| formula | symmetry | case | functional | remark | result | expt. |
|---|---|---|---|---|---|---|
| Sc2MgGeN4 | I-42m, tetragonal | - | HSE06 | - | unit-cell edge length a 4.789 Å; lattice parameter c 9.193 Å; mass density 3.826 g/cc; average nearest-neighbor distance 1.966 Å; min. Ge–1NN distance 1.882 Å; d_max from Ge to its first coordination shell 1.882 Å | - |
| Ni3Co3PdMn | Amm2, orthorhombic | - | PET-OMat-S (machine-learned potential) | - | G_VRH 74.86 GPa; modulus of elasticity (Hill average) 196.2 GPa; Poisson's ratio (Hill) 0.311; polycrystalline longitudinal sound velocity 5.466 km s⁻¹; transverse elastic wave velocity in the polycrystal 2.865 km s⁻¹; Debye temperature from elastic wave velocities 420.2 K | - |
| BaVS3 | Pm-3m | - | r²SCAN | - | density of electronic states g(E) within roughly 0.2 eV on either side of the Fermi level 0.705 states/eV per atom; DOS spin polarization near E_F 89.52 %; highest spin moment of any atom 1.212 μ_B | - |
| RhLiCs2F6 | P-3m1, trigonal | - | LDA+U | - | c33 86.78 GPa; c44 9.99 GPa; Poisson's ratio (Hill) 0.326; polycrystalline longitudinal sound velocity 3.467 km s⁻¹; transverse elastic wave velocity in the polycrystal 1.762 km s⁻¹; Debye temperature from elastic wave velocities 236.2 K | - |
| AlBi2S4I | C2/m, monoclinic | (001) in-plane biaxial strain of -2% | PET-MAD-S 1.6 (machine-learned potential) | - | V/N 25 Å³/atom | - |
| Sc2AsTe | P63/mmc | - | r²SCAN | - | c33 142.0 GPa; c44 67.97 GPa; Poisson's ratio (Hill) 0.224; polycrystalline longitudinal sound velocity 5.352 km s⁻¹; transverse elastic wave velocity in the polycrystal 3.191 km s⁻¹; Debye temperature from elastic wave velocities 370.7 K | - |
| TiZr4LiGe4 | P4/m, tetragonal | - | r²SCAN | - | mass density 6.401 g/cc; average nearest-neighbor distance 2.648 Å; unit-cell edge length a 6.926 Å; lattice parameter c 3.841 Å; mean distance d_avg of the 4 nearest atoms from the Li site 2.759 Å | - |
| D0a Ni3Mo | - | (001) in-plane biaxial strain of +1.6% | MACE-MPA-0 (machine-learned potential) | - | V/N 12 Å³/atom | unstrained Ni3Mo (Pmmn): volume 11.90 Å³/atom (diffraction) |
| Fe3In2B2 | Cmmm | spins alternating (001) planes | GGA-PBEsol | - | V/N 12 Å³/atom | - |
| PdMo | Pmma, orthorhombic | (100) in-plane biaxial strain of +4.5% | r²SCAN | - | d_max from Pd to its first coordination shell 2.998 Å; strain component in the direction normal to (100) -2.918 % | - |
| C6H2Br2N2O | P212121, orthorhombic | P = 2 GPa | PET-OMat-S+D3(BJ) (machine-learned potential) | - | V/N 13 Å³/atom | C6H2Br2N2O (P212121) at ambient pressure: volume 13.87 Å³/atom (200 K, diffraction) |
| Ta2LaNaO6 | Fm-3m, cubic | - | r²SCAN | - | formation energy per atom -3.0 eV atom⁻¹ | - |
| BiIn2Te | P4/mmm, tetragonal | - | r2SCAN+SOC | - | formation energy per atom -0.2 eV atom⁻¹ | - |
| GaInSb2 | P3m1, trigonal | - | PET-OMat-S (machine-learned potential) | - | G_VRH 20.96 GPa; modulus of elasticity (Hill average) 53.30 GPa; c11 68.40 GPa; c12 27.70 GPa; c13 19.02 GPa; c33 81.36 GPa | - |
| α-Al | - | - | EAM (force field) | - | bulk modulus B 75 GPa | bulk modulus 70 GPa (typical value) |
| In2Sb2Se3Te3 | Imm2 | - | PET-MAD-S 1.6 (machine-learned potential) | - | V/N 29 Å³/atom | - |
| ScY3O6 | R3, rhombohedral | uniaxial strain ∥ [0001]: -1.6% | HSE06 | - | V/N 14 Å³/atom | - |
| C22H12Se4 | P-1, triclinic | - | vdW-DF2 | doubtful | effective mass of electrons 2.75 m_0 | - |
| RuTi8 | I4/mmm, tetragonal | P = 12 GPa | LDA | - | calculated energy band gap 0.0 eV | - |
| Al2InSc2N5 | P-1, triclinic | - | r²SCAN | - | effective mass of electrons 0.67 m_0 | - |
| B6P5Sb | Cm, monoclinic | - | PET-OMAD-S (machine-learned potential) | - | bulk modulus B 149 GPa | - |
| AlInAuCuTe4 | I-4, tetragonal | (110) in-plane biaxial strain of +1.6%, no out-of-plane cell relaxation | r²SCAN | - | strain-induced change in total energy 5.657 meV atom⁻¹; mean in-plane stress (negative in compression) 1.810 GPa | - |
| Hf2Mn3Ga | R-3m | at 20 GPa | GGA-PBEsol | - | V/N 13 Å³/atom | - |
| C14H12N2O4 | P-1 | +0.8% biaxial strain in the (001) plane | rVV10 | - | V/N 9 Å³/atom | unstrained C14H12N2O4 (P-1): volume 9.58 Å³/atom (150 K, diffraction) |